YPt$_{3}$As (space group I4mm, No. 107) / r2SCAN meta-GGA / calculated band gap: 0.0 eV
Fe4Pd3Pt2 (space group Imm2) / HISS / calculated band gap: 0.0 eV
ordered Ge$_{0.75}$Si$_{0.25}$ (space group Pmc2$_{1}$, No. 26) / DFT-LDA / calculated band gap: 0.0 eV
(010) ordered CdS$_{0.2}$Se$_{0.4}$Te$_{0.4}$ surface (space group Cm, No. 8), slab thickness = 4.4 Å / mBEEF / calculated band gap: 2.3 eV
Hf$_{2}$Ti$_{2}$C$_{3}$N (space group R-3m, No. 166) / HSE06 hybrid DFT / calculated band gap: 0.0 eV
ordered Hf$_{0.4}$Zr$_{0.2}$Ti$_{0.4}$S$_{2}$ (space group C2/m, No. 12), freestanding sheet, 2-layer slab / HSE06+D3(BJ) / calculated band gap: 1.3 eV
Mg$_{2}$Zn$_{3}$Ga$_{4}$ (space group Fmmm, No. 69) / HISS / calculated band gap: 0.0 eV
(010) YO$_{2}$ surface (space group C2/m, No. 12), slab thickness = 3.7 Å / HISS / calculated band gap: 4.9 eV
(001) PbVO$_{3}$Cl surface (space group Pnma, No. 62), slab thickness = 7.1 Å / HISS+SOC / calculated band gap: 4.0 eV [measured: bulk PbVO3Cl (Pnma): band gap = 2.25 eV (powder, diffuse reflectance)]
elemental tin, (110) surface slab, slab thickness of about 8 Å / HSE06 hybrid DFT / calculated band gap: 0.0 eV
(11-20) RbWCl$_{6}$ surface (space group R-3m, No. 166), slab thickness = 9.5 Å / HSE06 hybrid DFT / calculated band gap: 0.0 eV
(11-20) ordered Mg$_{0.5}$Zn$_{0.5}$S surface (space group P3m1, No. 156), slab thickness = 3.9 Å / HSE06 hybrid DFT / calculated band gap: 4.5 eV
RbAgHgSe$_{2}$ (space group C2/m, No. 12) / HSEsol / calculated band gap: 0.7 eV
(010) Cu$_{2}$NiO$_{3}$ surface (space group Pmmn, No. 59), slab thickness = 4.7 Å / HSE06 hybrid DFT (remark: not the ground state) / calculated band gap: 0.0 eV
Ba$_{4}$CuZn (space group P4/mmm, No. 123) / HSE06 hybrid DFT / calculated band gap: 0.0 eV
(101) PdAuAl$_{4}$ surface (space group P4/mmm, No. 123), slab thickness = 10.3 Å / r2SCAN+D3(BJ)-ATM+SOC / calculated band gap: 0.0 eV
SrAgZn$_{2}$In (space group Imm2, No. 44) / HSE06 hybrid DFT / calculated band gap: 0.0 eV
(001) FeSi-type PdGa surface, slab thickness = 12.2 Å / r2SCAN+D3(BJ)-ATM / calculated band gap: 0.0 eV
HfTaMnAu$_{9}$ (space group I4/mmm, No. 139) / DFT-LDA / calculated band gap: 0.0 eV
RuNi5 (space group Pmmn), (010) surface, 11.2 Å film / HSE06 hybrid DFT / calculated band gap: 0.0 eV
Au$_{2}$CuGa$_{2}$ (space group Fmm2, No. 42) / HSE06 hybrid DFT / calculated band gap: 0.0 eV
MnTeMoO6 (space group P21212), sheet, 1 layer / PBEsol+DMFT (remark: not the ground state) / calculated band gap: 2.6 eV
(110) Hf$_{2}$TiNi surface (space group P4/mmm, No. 123), slab thickness = 8.8 Å / DFT (PBEsol) / calculated band gap: 0.0 eV
(100)-oriented NaAcPb2S4 surface (space group #139), thickness t = 11.8 Å / BEEF-vdW / calculated band gap: 1.9 eV